First-principles data

Crystal  Space group  Theory  Result  expt.
Sc2TiRh5Si2  P4/mbm  r²SCAN  volume-normalized absorption cross section of a small nanosphere in water (400–700 nm) 12 μm²/μm³; volume-normalized absorption cross section of a small nanosphere in water (700–1350 nm) 4.9 μm²/μm³  -
Al4Au3Cu7  #12  r²SCAN  DOS at E_F with SOC 0.29 per eV per atom  -
Pt2MgSc  #65  r²SCAN  enthalpy of formation -1.10 eV atom⁻¹  -
FeRhP6  C2/m  r²SCAN  net spin moment 0.00 Bohr magnetons per atom  -
C3H8N4O2  #14  r2SCAN+rVV10  volume 8.3 Å3/atom  volume = 9.07 Å³/atom (293 K, diffraction)
Pd2Se3  #167  r²SCAN  bare intraband plasma frequency ħω_p 3.66 eV; smallest principal Drude plasma energy ħω_p 3.59 eV; lowest-energy plasmon 19.42 eV; −Re(ε)/Im(ε) at a wavelength of 633 nm 0.07; α_s (opaque sample) 37 %; light transmittance τ_v of a 10 nm layer 21 %  -
alpha-GaGeTe  -  r2SCAN+rVV10 shifted to the HSE06 gap  refractive index in the long-wavelength limit 3.24; optical permittivity ε_opt 10.5; n(589 nm) 3.71; birefringence in the long-wavelength limit 0.108; birefringence value (Δn) at λ = 589 nm 0.017; direct absorption edge (α = 1 μm⁻¹) 1.65 eV  -
ordered HgI0.5Br0.5  #107  r2SCAN+rVV10  per-atom electron population of the occupied Hg(5d) states 10; occupied Hg 5d band center relative to the valence band maximum -5.78 eV; per-atom electron population of the occupied I(5p) states 5.5; occupied I 5p band center relative to the valence band maximum -1.73 eV; per-atom electron population of the occupied Br(4p) states 5.6; occupied Br 4p band center relative to the valence band maximum -1.97 eV  -